Calculated properties

hybrid DFT (HSE06) predicts that Mo2Zr2C3 (R-3m) has a calculated band gap of 0.00 eV.

GW (G0W0@PBE) gives MoP (P-6m2) (+1.5% biaxial strain parallel to (0001)) a calculated band gap of 0.00 eV. In the lab, unstrained MoP (P-6m2) shows a band gap of 0 eV (a metal, no gap).

r2SCAN+D4 predicts that CdZnK2STe2 (Cm) has a calculated band gap of 2.02 eV.

DSH predicts that ordered In0.25Al0.75P (P3m1) has a calculated band gap of 2.36 eV.